Simulation summary

1. CoCrRhSe₄ in Cm, No. 8, 120° spin-spiral state: HSE06 calculated electronic band gap 0.00 eV
2. Pt8Ag in I4/mmm: HSE06 electronic density of states near the Fermi level (within about 0.2 eV) 0.883 states/eV per atom
3. Ti₂Rh₄NiPd in Cmmm, No. 65: r²SCAN electronic density of states near the Fermi level (within about 0.2 eV) 0.836 states/eV per atom
4. LiSeAsTe in Cm, No. 8: PET-OMat-S (machine-learned potential) lowest zone-center optical phonon frequency (negative if imaginary) 28.74 1/cm
5. Ta₈Nb₃ in C2/m, No. 12, ε_biax = -3% in the (001) plane: SevenNet-l3i5 (machine-learned potential) mean atomic volume 18.2 Å³/atom
6. Al₄B₂As₅Sb in P3m1, No. 156: SevenNet-0 (machine-learned potential) formation energy -0.10 eV atom⁻¹
7. BaPt₂Sb₂ in I4/mmm, No. 139: MACE-MPA-0 (machine-learned potential) mean atomic volume 25.9 Å³/atom
8. VAu₃ in P6₃/mmc, No. 194: MACE-MPA-0 (machine-learned potential) (remark: not the ground state) elastic constant C44 34.44 GPa, νH 0.377, polycrystalline P-wave velocity 3.406 km s⁻¹, polycrystalline transverse sound velocity 1.512 km s⁻¹, ΘD (elastic) 196.4 K
9. Ba4Mg4AsP3O2 in Amm2, -4.5% biaxial strain in the (010) plane: r²SCAN mean atomic volume 20.8 Å³/atom
10. SrCl₂ in R3̄m, No. 166: PET-OMat-S+D3(BJ) (machine-learned potential) mean atomic volume 30.1 Å³/atom [experimental value: SrCl2 (Fm-3m): volume 28.30 Å³/atom (diffraction)]
11. Pb6S5Se in C2/m, -1.6% uniaxial strain along [100]: SevenNet-l3i5 (machine-learned potential) strain energy 1.079 meV/atom, σ (uniaxial, tension positive) -0.774 GPa
12. Cs2CdF4 in I4/mmm: HSE06 elastic constant C44 9.85 GPa, νH 0.314, polycrystalline P-wave velocity 3.247 km s⁻¹, polycrystalline transverse sound velocity 1.690 km s⁻¹, ΘD (elastic) 202.1 K
13. α-As2Te3 in C2/m, +2% uniaxial strain along [001]: rev-vdW-DF2 (remark: doubtful: the gap is so narrow that the bands may be inverted) CBM effective mass 0.17 mₑ [experimental value: unstrained As2Te3 (C2/m): electron mass 0.36 m_e (300 K)]
14. Pb₆Cd₄Se₄TeS₅ in Pm, No. 6, -4.5% [100] uniaxial strain: LC-ωPBE (remark: doubtful: the step to a band edge, which was taken from another method's bands, may not hold here) calculated electronic band gap 4.65 eV
15. SnZnSSe in P3m1, +3% biaxial strain in the (0001) plane: GW (G0W0@PBEsol) calculated direct band gap 1.024 eV
16. LiZrCoSi in P4̄3m, No. 215: optB86b-vdW (remark: doubtful: it includes the strain energy of another functional's geometry) formation energy -0.42 eV atom⁻¹
17. CdGa₄As₄Se in R3m, No. 160, +2% [112̄0] uniaxial strain: CHGNet 0.3.0+D3(BJ) (machine-learned potential) strain energy 0.312 meV/atom, σ (uniaxial, tension positive) 0.301 GPa
18. FeMg₆Ge₂ in P6̄2m, No. 189, ε_biax = -4.5% in the (112̄0) plane: LDA electronic density of states near the Fermi level (within about 0.2 eV) 0.413 states/eV per atom, spin polarization near the Fermi level -21.82 %, maximum atom-resolved spin moment 2.208 μB
19. NaZnP in P6̄m2, No. 187: PET-MAD-S 1.6 (machine-learned potential) mean atomic volume 20.2 Å³/atom
20. GeI₄ in C2/c, No. 15: PET-MAD-S 1.6+D3(BJ) (machine-learned potential) mean atomic volume 41.8 Å³/atom [experimental value: GeI4 (Pa-3): volume 42.02 Å³/atom (diffraction)]
21. Tl-2212 (Ba₂CaCu₂Tl₂O₈): PBEsol+DMFT highest long-lived on-site d-electron moment in the paramagnetic (PM) phase 0.128 μB, max. instantaneous d moment 0.725 μB, quasiparticle mass enhancement 1/Z 1.425
22. AuCu₄Ni₂ in P1̄, No. 2: PET-OMat-S (machine-learned potential) formation energy 0.01 eV atom⁻¹
23. WTiCrC₃ in P6̄m2, No. 187, P6̄m2 configuration, 0% heteroatomic pairs: PET-OMat-S (machine-learned potential) E − E(P3m1 ordering) 26.12 meV/atom
24. AlGaS₂Se in Cmc2₁, No. 36: vdW-DF-cx calculated electronic band gap 2.34 eV